When BaSnO3 (space group R-3c) is calculated with DFT (LDA), the volume is 13.9 Å³ per atom. As measured, BaSnO3 (Pm-3m) has a volume of 13.87 Å³/atom (diffraction).
We ran PET-OMat-S (machine-learned potential) on Ga1 Pd1 Ru1 Zr1 (space group I-4m2) and found that its volume is 16.1 Å³ per atom.
We ran DFT-HSE06 on Ge1 K1 Rb1 Zn1 (space group Amm2) and found that its volume is 33.9 Å³ per atom.
We ran DFT-PBEsol on simple cubic Po and found that its volume is 35.8 Å³ per atom. Measurements on it find a volume of 37.43 Å³/atom (283 K, diffraction).